Computed values

Mg6Nb5O17(PO4) [P1] by r²SCANh → density 3.97 g/cc, energy relative to competing phases 63 meV atom⁻¹
rhombohedral KZr<sub>8</sub>N<sub>4</sub>Te<sub>8</sub> [R-3m] by DFT-r2SCAN → average volume per atom 25 Å³/atom
VO2(OH)·H2O [Pc] by DFT-HSE06 → calculated minimum direct energy gap 3.76 eV
monoclinic Nd<sub>7</sub>ThRu<sub>8</sub>O<sub>24</sub> [Pm], V<sub>O</sub><sup>0</sup>, O-rich limit by DFT-r2SCAN → defect formation enthalpy ΔH<sub>f</sub> 4.3 eV
monoclinic NaOsO<sub>3</sub> [P2<sub>1</sub>/m] by DFT-r2SCAN → largest local moment 0.76 μB, net magnetization 0.00 T, energy of the lowest non-ferromagnetic order relative to the ferromagnetic state -97 meV per magnetic atom [measured: NaOsO3 (Pnma): ordered moment = 1 μB (for Os, by neutrons and x-rays)]
tetragonal TaGa<sub>2</sub> [I4/mmm] by DFT-r2SCAN → average volume per atom 16 Å³/atom
rhombohedral Ta<sub>14</sub>AuS<sub>2</sub> [R-3] by DFT-r2SCAN → net magnetization 0.0 μ_B/atom
orthorhombic Ag<sub>2</sub>GaTe<sub>3</sub> [Imm2] by DFT-r2SCAN → average volume per atom 31 Å³/atom
orthorhombic ordered CuGa<sub>0.5</sub>Al<sub>0.5</sub>Te<sub>2</sub> [Pmn2<sub>1</sub>] by r²SCAN+rVV10 → G 27 GPa, E 70 GPa
monoclinic Mg<sub>2</sub>Te<sub>3</sub>O<sub>8</sub> [C2/c] by DFT-HSE06 → calculated minimum direct energy gap 4.86 eV, calculated band gap with SOC 4.76 eV
monoclinic YbSbSe<sub>3</sub> [P2<sub>1</sub>/c], (100) face by r²SCAN+D4 → WF 3.8 eV
monoclinic Ni<sub>3</sub>Pd [P2/m] by DFT-r2SCAN → average volume per atom 12 Å³/atom
tetragonal Li<sub>2</sub>Pd<sub>2</sub>Zn [I4/mmm], (001) face, sites: 2 by the study of adsorption in the RPA (on RPBE's orbitals and structures) → ΔE<sub>RPA</sub> (top − best non-top site) for H adsorption -0.36 eV, ΔE<sub>RPA</sub>(top − best non-top site) for CO 0.08 eV
cubic Ca<sub>2</sub>Si by DFT-HSE06 → calculated minimum direct energy gap 1.06 eV [measured: Ca2Si (Pnma): band gap = 0.9 eV (298 K)]
monoclinic AlSi<sub>23</sub>C<sub>23</sub>N [Cm] by DFT-r2SCAN → average volume per atom 10 Å³/atom
triclinic Ag<sub>11</sub>AlTcO<sub>4</sub>(PO<sub>4</sub>)<sub>3</sub> [P1] by DFT-r2SCAN → density 6.19 g/cc, energy relative to competing phases 167 meV atom⁻¹, cohesion energy 4.25 eV atom⁻¹
tetragonal Fe<sub>5</sub>Pt<sub>3</sub> [P4/mmm] by DFT-r2SCAN → density 13.60 g/cc, cohesion energy 5.17 eV atom⁻¹, density of states at the Fermi energy 0.611 per eV per atom
monoclinic AgCu<sub>2</sub>O<sub>4</sub> [P2<sub>1</sub>/c], (100) face by DFT-r2SCAN → E<sub>surf</sub> 0.7 J m⁻²
orthorhombic LiGaSiO<sub>4</sub> [Imma] by DFT-r2SCAN → density 4.39 g/cc, energy relative to competing phases 116 meV atom⁻¹, cohesion energy 5.40 eV atom⁻¹
cubic NdYMg<sub>6</sub> [P-43m], H<sub>i</sub> by BEEF-vdW (remark: 4f moments left out) → binding energy of a single interstitial H atom 0.82 eV, relaxation volume of one H interstitial 1.3 Å^3, change in total magnetization of the cell upon insertion of one H atom 0.00 μB
trigonal BaSb<sub>2</sub>O<sub>6</sub> [P-31m] by DFT-HSE06 → calculated minimum direct energy gap 4.94 eV, calculated band gap with SOC 4.83 eV
cubic ordered CsBa<sub>0.5</sub>Ca<sub>0.5</sub>H<sub>3</sub> [Fm-3m], (100) face by DFT-r2SCAN → E<sub>surf</sub> 0.3 J m⁻²
orthorhombic K<sub>2</sub>Ag<sub>3</sub>In [Pmma], (011) face by DFT-r2SCAN → WF 2.4 eV
triclinic (NH<sub>4</sub>)<sub>3</sub>CsSn<sub>4</sub>Cl<sub>12</sub> [P1] by r²SCAN+rVV10 → bulk elastic modulus 13 GPa